When PbRuSr2O6 (No. 123) is calculated with MACE-MPA-0 (machine-learned potential) (remark: without LO-TO splitting), the top zone-centre optical mode is 725 cm⁻¹.

In the lab, unstrained TaS2 (2H, P63/mmc) shows a highest zone-centre phonon of 400 cm⁻¹ (Raman spectroscopy). When tantalum disulphide (No. 164) (same cell size and shape as HfS2) is calculated with LDA (remark: without LO-TO splitting), the top zone-centre optical mode is 343 cm⁻¹.

When B2NP (No. 160) (+2.4% axial strain along [0001] at fixed cross-section) is calculated with PET-MAD-S 1.6 (machine-learned potential) (remark: without LO-TO splitting), the top zone-centre optical mode is 961 cm⁻¹.

Experimentally, AgInTe2 (I-42d) has a highest zone-centre phonon of 168 cm⁻¹ (far-infrared reflectivity). When AgInTe2 (P-4m2) is calculated with PBE (remark: without LO-TO splitting), the top zone-centre optical mode is 165 cm⁻¹.

We ran MACE-MPA-0 (machine-learned potential) on elemental ruthenium (remark: without LO-TO splitting) and found that its top zone-centre optical mode is 201 cm⁻¹.

When Sb2POI (No. 129) is calculated with SevenNet-0 (machine-learned potential) (remark: without LO-TO splitting), the top zone-centre optical mode is 399 cm⁻¹.

Measurements on unstrained Si (Fd-3m) find a highest zone-centre phonon of 520 cm⁻¹ (Raman scattering). When Si (I-43m) (+3.6% uniaxial strain along [001], other dimensions held) is calculated with PBE (remark: without LO-TO splitting), the top zone-centre optical mode is 486 cm⁻¹.

We ran MACE-MPA-0 (machine-learned potential) on CrReO4 (No. 71) (remark: without LO-TO splitting) and found that its top zone-centre optical mode is 817 cm⁻¹.

We ran r2SCAN on titanium orthosilicate (No. 65) (remark: without LO-TO splitting) and found that its top zone-centre optical mode is 874 cm⁻¹.

Measurements on unstrained HfSiO4 (I41/amd) find a highest zone-centre phonon of 1018 cm⁻¹ (Raman spectroscopy). When HfSiO4 (I41/amd) (+3% shear strain between [110] and [001]) is calculated with PBEsol (remark: without LO-TO splitting), the top zone-centre optical mode is 1018 cm⁻¹.

We ran LDA on ordered InP0.5As0.5 (No. 115) (under biaxial strain of +2.25% in the (001) plane) (remark: without LO-TO splitting) and found that its top zone-centre optical mode is 298 cm⁻¹.

When PbGe3O8 (No. 65) is calculated with PBE (remark: without LO-TO splitting), the top zone-centre optical mode is 744 cm⁻¹.

When ordered BaSnSe1.5Te1.5 (No. 187) is calculated with MACE-MPA-0 (machine-learned potential) (remark: without LO-TO splitting), the top zone-centre optical mode is 173 cm⁻¹.

We ran SevenNet-l3i5+D3(BJ) (machine-learned potential) on YScTa2O8 (P2) (remark: without LO-TO splitting) and found that its top zone-centre optical mode is 805 cm⁻¹.

We ran PET-OMat-S (machine-learned potential) on BiLiK2Cl6 (No. 123) (remark: without LO-TO splitting) and found that its top zone-centre optical mode is 245 cm⁻¹.

Experimentally, unstrained Cu2O (cuprite, Pn-3m) has a highest zone-centre phonon of 605 cm⁻¹ (single crystal, infrared reflectance with Kramers-Kronig transformation). When Cu2O (Pn-3m) (+3% uniaxial strain along [111], other dimensions held) is calculated with PBE+U (remark: without LO-TO splitting), the top zone-centre optical mode is 564 cm⁻¹.